According to DFT (r2SCAN), Ti2Se3 (space group P21/m) has a volume of 20.6 Å³ per atom.

At the PET-MAD-S 1.6 (machine-learned potential) level, SrCu2SnSb2 (space group P-3m1) shows an elastic constant C44 of 27.68 GPa, a Poisson's ratio (Hill average) of 0.295, a longitudinal speed of sound in a polycrystal of 3.660 km/s, a transverse speed of sound in a polycrystal of 1.974 km/s and an elastic Debye temperature of 225.5 K.

At the DFT (PBEsol) level, cubic boron arsenide shows a volume of 13.6 Å³ per atom. In experiments on it, the volume is 13.63 Å³/atom (diffraction).

At the PET-OMat-S (machine-learned potential) level, Pb6STe5 (space group C2/m) (biaxially strained by -2% in the (010) plane) shows an energy relative to the unstrained cell of 5.847 meV/atom and a mean in-plane stress, positive in tension of -1.442 GPa.

At the DFT (PBEsol) level, Fe5Mn3 (space group I4/mmm) shows a lowest optical phonon at the zone centre (negative if imaginary) of 194.2 cm⁻¹.

At the DFT (PBEsol) level, B2 MnV shows an elastic constant C44 of 94.62 GPa, a Poisson's ratio (Hill average) of 0.292, a longitudinal speed of sound in a polycrystal of 7.528 km/s, a transverse speed of sound in a polycrystal of 4.083 km/s and an elastic Debye temperature of 602.3 K.

At the BEEF-vdW level, Fe4Co2PdNi3 (space group Amm2) shows a magnetic moment of 1.63 μB per atom.

According to DFT (LDA), RuNi2Si2 (space group I4/mmm) (remark: doubtful: it includes the strain energy of another functional's geometry) has a formation energy of -0.31 eV per atom.